Al3Fe (P4_2/mnm) was studied in optB88-vdW (remark: doubtful: the gap is so narrow that the bands may be crossed or inverted), where its calculated E_g (direct) equals 0.760 eV.
Within HSE06, Ga5AlN6 (Cmmm) (+2% biaxial strain in the (001) plane, other dimensions held) is found to have a calculated E_g (direct) of 2.248 eV.
Within r²SCAN, ordered AlP0.5Sb0.5 (R3m) (at the lattice parameters of Ga2PSb) is found to have an average nearest-neighbour interatomic distance of 2.457 Å and a mean bond length between the Al site and its 4 nearest neighbours of 2.516 Å.
Mo3Ta5 (Im-3m) was studied in EAM (force field), where its lowest optical-branch frequency at the BZ center (negative for an imaginary mode) equals 84.59 cm-1.
Within SevenNet-0 (machine-learned potential), beta-MoGe2 (I4/mmm) (-1.6% uniaxial strain parallel to [001]) is found to have a lowest optical-branch frequency at the BZ center (negative for an imaginary mode) of 106.0 cm-1.
Within MS-B86bl, LiBeAs (P4/nmm) is found to have an average volume per atom of 15 A^3/atom. In experiments on it, the volume is 14.57 Å³/atom (diffraction).
Within PBEsol, RbAuSeTe2 (C2/c) (remark: doubtful) is found to have a mean high-frequency relative permittivity of 14.36 and a long-wavelength refractive index n_∞ averaged over polarisation directions of 3.790.
CoTa4Si (I422) (+1.6% uniaxial strain parallel to [110]) was studied in PET-OMat-S (machine-learned potential), where its lowest optical-branch frequency at the BZ center (negative for an imaginary mode) equals 70.45 cm-1.
Co2BaF6 (P-31m) was studied in HSE06 (remark: without LO-TO splitting), where its ω_max(Γ) equals 441 cm-1.
Within BLYP, NbIr2 (I4/mmm) (remark: without LO-TO splitting) is found to have an ω_max(Γ) of 152 cm-1.
Ba2CsO6At (R-3) was studied in HSE06, where its ΔH_f equals -1.6 eV per atom.
Within HSE06, Hg2Pb5S6Se (Imm2) (at the lattice parameters of Cd5Hg2S6Se) is found to have an average nearest-neighbour interatomic distance of 2.549 Å and a mean bond length between the Pb site and its 4 nearest neighbours of 2.633 Å.
Within HISS, Ga5NP4 (R3m) is found to have a calculated E_g (direct) of 0.733 eV and an orientationally averaged effective hole mass (harmonic average) of 0.270 m₀.
Within r²SCAN, ordered GaAs0.75P0.25 (P-43m) is found to have a highest Γ-point phonon frequency of the simulation cell of 341.6 cm-1 and an E_mix (ref. GaP and GaAs, both F-43m) of 5.897 meV/atom.
Within PBEsol, CsGeTeS2 (P1) is found to have an average volume per atom of 34 A^3/atom.
Within PET-OMat-S (machine-learned potential), Mg4CsP3 (P4/mmm) is found to have an incompressibility of 30 GPa.